Simulation summary

Formula & Space group & Case & Theory & Cell volume per atom [Å3/atom] & experimental value \\
\hline
Sr2TiHfO6 & P4/mmm & - & PBE & 13.2 & - \\
zirconium diselenide & P42/nmc & - & LDA & 22.8 & - \\
BaAlSi & P-6m2 & - & PBEsol & 26.9 & - \\
GeZn3O4 & P3m1 & - & PBE & 13.4 & - \\
GaAl2N3 & P3m1 & P3m1 ordering, 33% unlike pairs & LDA & 10.6 & - \\
Sr2PbSnO6 & Fm-3m & - & MACE-MPA-0 (machine-learned potential) & 14.8 & - \\
Re3B & Cmcm & under an applied pressure of 20 GPa & PET-MAD-S 1.6 (machine-learned potential) & 11.6 & Re3B (Cmcm) at ambient pressure: volume 12.21 Å³/atom (diffraction) \\
Mg2SnSiO6 & R3 & - & PBE+D3(BJ) & 10.1 & - \\
Sn2GeSi5 & R3m & -1% biaxial strain in the (100) plane & PBE & 24.2 & - \\
HfTa4NbC6 & P3m1 & -1.2% strain applied along the [11-20] axis & PBEsol & 11.1 & - \\
L12-ordered Fe3Pd & - & - & PBEsol & 12.4 & volume 13.91 Å³/atom (diffraction) \\
Li4NbO4 & I4/m & +3% uniaxial strain along [100] & PBE & 11.2 & - \\
Ta3Si5 & P4/mmm & - & PBEsol & 14.9 & - \\
NiBe3 & Pm-3m & - & r2SCAN & 8.4 & - \\
Cs2LuAgI6 & Fm-3m & - & MACE-MPA-0 (machine-learned potential) & 44.4 & - \\
SrHg2PAs & P4mm & - & PBEsol & 27.2 & - \\
In4Te3S & Cmmm & -0.8% biaxial strain in the (001) plane & PBE & 31.9 & - \\
FeAs2S4 & Pnma & under an applied pressure of 3 GPa & PET-OMAD-S (machine-learned potential) & 16.4 & - \\
In2GaBi3 & C222 & - & PBEsol & 28.0 & - \\
TiSi3O8 & R3m & - & SevenNet-l3i5 (machine-learned potential) & 19.0 & - \\
half-Heusler TiCoAs & - & under an applied pressure of 5 GPa & r²SCAN+rVV10 & 13.9 & - \\
W2SSe3 & Pmm2 & - & rev-vdW-DF2 & 20.0 & - \\
Ga3NSb2 & I-4m2 & - & revPBE & 23.9 & - \\
MnZn3SeTe3 & Amm2 & - & PET-OMat-S (machine-learned potential) & 28.5 & - \\